First-principles data

At the LDA level, Ba2PdCuP2 (11-20) (space group P-6m2) (8.3 Å thick film) shows a density of states within about 0.2 eV of the Fermi level of 0.560 states/eV per atom. According to r²SCAN, Rb2Ni3S4 (110) (space group Fmmm) (5.0 Å thick film) has an electron affinity of 2.90 eV. According to r²SCAN, Ba2PtPd (100) (space group P21/m) (11.4 Å thick film) has a surface energy of 0.65 J/m2. At the HSE level, a neutral Zn-on-Sc antisite (ZnSc) (5-fold site) in Sc2Zn2O5 (space group R3m) (supercell size: 36 atoms, reference: pure elements) (remark: doubtful: it includes the strain energy of another functional's geometry) shows a defect formation energy of 6.99 eV. At the PET-OMAD-S (machine-learned potential) level, Mg5CdLa8Ge2 (space group I4/mmm) shows a shear modulus (Hill average) of 13.61 GPa, a Young's modulus (Hill average) of 36.72 GPa, a highest zone-centre vibration of the computed cell of 194.9 cm⁻¹, an energy of mixing from Mg3La4Ge and Cd3La4Ge in the P4/mmm structure of -5.741 meV/atom, a Poisson's ratio (Hill average) of 0.349 and a longitudinal speed of sound in a polycrystal of 3.281 km/s. According to GGA-PBEsol, La5RuTe4 (001) (space group I4/m) (12.8 Å thick film) has a surface energy of 0.47 J/m2. According to GGA-PBEsol, a neutral missing O atom (Va_{O}) (site 2 of 4) in Al2V2O7 (space group C2/c) (supercell size: 44 atoms, reference: pure elements) (remark: doubtful) has a defect formation energy of 6.69 eV. At the HSE level, Cd4Se3Te (11-20) (space group R3m) (4.4 Å thick film) shows a computed smallest direct gap of 2.736 eV. According to GGA-PBEsol, RhPdZnAl (110) (space group P4mm) (8.5 Å thick film) has a surface energy of 1.74 J/m2. According to HSE06+D3(BJ), a two-dimensional crystal of beta-MoTe2 (1 ML) has a work function of 4.62 eV. Experiment gives MoTe2 (1T' (monoclinic), P21/m) a work function of 4.5 eV (film, UPS). At the MACE-MPA-0 (machine-learned potential) level, the (110) surface of VRu3Si2 (space group P4/mmm) (6.2 Å film) shows a surface energy of 2.02 J/m2. At the WC level, La replacing Zr (LaZr) (4-fold site) in Zr3GeO8 (space group I-42m) (sublattice concentration 1/6) shows a net spin moment of the cell of 0.988 μB and a largest spin moment on one atom of 0.097 μB. According to HSE, the (10-10) surface of CaCuBi (space group P63mc) (4.0 Å film) (remark: doubtful: it includes the strain energy of another functional's geometry) has a surface energy of 0.72 J/m2. At the GGA-PBEsol level, GaAl3Sb2As2 (space group Amm2) shows a bulk modulus of 61 GPa. According to HSE, the (10-11) surface of AuAg4 (space group R-3m) (7.4 Å film) has a work function of 4.24 eV. According to r2SCAN+rVV10, Sn replacing Al (SnAl) in Al2B5N7 (space group Cm) (sublattice concentration 1/6) (remark: doubtful: the cells may differ in a second way, such as a distortion that only some of them made, so their differences needn't come from the stated change) has a lattice constant a of 4.387 Å, a lattice constant b of 17.94 Å, a lattice constant c of 2.994 Å, a mean distance from the doped site to its 4 nearest neighbours of 2.100 Å and a change in volume per atom of -4.930 %.